First-principles data

Ca5TeSe4 (Immm), at 1.5 GPa | DFT-HSE06 | calculated E_g: 2.53 eV
CuC2N2S2 (C2/m, #12) | rVV10 | calculated E_g: 0.00 eV; vs experimental value: CuC2N2S2 (P-1): optical gap 1.3 eV (give or take 0.1, at an unstated temperature, by diffuse reflectance, on a powder)
spinel Ni2GeO4, at 12 GPa | HSE12s | calculated E_g: 4.82 eV
Al4Te3SeAt4 (P1, #1), at 2 GPa | DD-PBE0 | calculated E_g: 1.90 eV
NbAuAl2 intermetallic (P4/mmm, #123), constrained to the NbRhAl2 lattice | rev-vdW-DF2 | calculated E_g: 0.00 eV
RbAlGeBr6 (P312, #149) | DD-RSH-CAM | calculated E_g: 5.22 eV
In2Se5S (P1, #1) | M08-HX | calculated E_g: 3.72 eV
L10 VPt, (100)-plane biaxial strain: +3% | DFT-HSE06 | calculated E_g: 0.00 eV
ScSbF6 (C2/m, #12), constrained to the InSbF6 lattice | DFT-HSE06 | calculated E_g: 5.64 eV
In3Al2As3Sb2 (R3m, #160), ε_biax = +3% in the (10-10) plane, all other strains zero | HSE12s+SOC | calculated E_g: 0.00 eV
indium gallium arsenide (In5GaAs6) (P3m1, #156) | B3PW91 | calculated E_g: 0.62 eV
BaMg2AgSi (I4mm) | DFT-HSE06 | calculated E_g: 0.00 eV
indium gallium phosphide (In5GaP6) (C222, #21) | DFT-PBEsol | calculated E_g: 0.69 eV
BaCu2 intermetallic (Cmmm, #65) | rVV10 | calculated E_g: 0.00 eV
Mg2Cd2STe3 (Cm, #8), (001)-plane biaxial strain: -2.4% | DD-r²SCANH | calculated E_g: 2.53 eV
NiPS (P3m1, #156) | r²SCAN+rVV10 | calculated E_g: 0.00 eV
In5AlAs3Bi3 (P3m1, #156), -1% [11-20] uniaxial strain | DFT-PBEsol | calculated E_g: 0.00 eV
silver iridium sulfide (AgIrS2) (R3m, #160), constrained to the KIrS2 lattice | GW (G0W0@r²SCAN) | calculated E_g: 0.56 eV
MgHg2ZnTe4 (R3m) | DFT-PBEsol | calculated E_g: 0.00 eV
PtTeBr2 (P21/m), on the lattice of PtTeCl2 | evGW@r²SCAN | calculated E_g: 1.97 eV
Ag3Al (Pmm2), on the lattice of Ag3In | DFT (LDA) | calculated E_g: 0.00 eV
magnesium lanthanum niobium oxide (Mg2LaNbO6) (R3, #146) | DFT-HSE06 | calculated E_g: 5.29 eV
SrCaPb2TeSe3 (Pm, #6) | DFT-HSE06 | calculated E_g: 2.01 eV
rubidium potassium lanthanum bromide (RbK2LaBr6) (R3, #146), (0001)-plane biaxial strain: -1% | N12-SX | calculated E_g: 5.89 eV
Hg3BeSe2Te2 (Pmm2) | DFT-HSE06 | calculated E_g: 0.59 eV
CaCdAg4S4 (C2/m) | DFT-r2SCAN | calculated E_g: 0.44 eV
CaNi2Si2N (I4/mmm) | DFT-PBEsol | calculated E_g: 0.00 eV
hafnium ruthenium boride (Hf2Ru6B) (Fm-3m, #225) | SCAN+rVV10 | calculated E_g: 0.00 eV
Cd2MgSeTe2 (Imm2, #44) | DFT-r2SCAN | calculated E_g: 1.48 eV
Cd4SSe3 (Pm, #6) | HISS | calculated E_g: 2.06 eV
TaTiCN (P-6m2, #187) | MS1 | calculated E_g: 0.00 eV
potassium scandium chloride (K3ScCl6) (R-3, #148) | DFT-HSE06 | calculated E_g: 5.85 eV